Computed values

| compound | symmetry | system | method | theoretical energy band gap [eV] | observed |
|---|---|---|---|---|---|
| Al2NP | P3m1 | on the lattice of Ga2NP | HSE06 | 0.5 | - |
| TiV2 | No. 227 | +1.5% strain along the [111] axis, no transverse cell relaxation | rev-vdW-DF2 | 0.0 | - |
| NbWS2Se2 | No. 156 | - | GFN1-xTB (tight binding) | 0.0 | - |
| W2Mo2STe7 | - | isolated sheet | LDA | 0.0 | - |
| ordered Hf0.5Ti0.5O2 | No. 13 | - | GLLB-SC | 5.4 | Hf0.5Ti0.5O2 (orthorhombic, Pbcn): optical gap = 3.42 eV (film, as deposited, indirect allowed transition, XPS Hf:Ti 0.48:0.52, optical absorption) |
| w-BN | No. 186 | biaxially strained by +0.5% in the (10-10) plane | HSE06+D3(BJ) | 6.5 | unstrained BN (P63/mmc): optical gap = 5.96 eV (deep-UV photoluminescence) |
| anatase HfO2 | - | - | HSE06 | 6.1 | HfO2 (phase not stated): band gap = 5.8 eV (approximate value) |
| 8H-ZnS | No. 186 | uniaxial [0001] strain of +0.75% | HSE06@PBE | 3.1 | unstrained ZnS (8H, P63mc): band gap = 3.83 eV |
| Mg2Cd2Se3Te | No. 156 | - | TASK | 2.5 | - |
| ordered In0.25Ga0.75P | No. 160 | biaxially strained by +1.5% in the (0001) plane | HSE06 | 1.8 | - |
| WO2Br2 | No. 51 | uniaxial [100] strain of -1% | rev-vdW-DF2 | 0.7 | - |
| Ga4Te3Se | P3m1 | +1% uniaxial strain along [0001] | HSE06@PBE | 1.0 | - |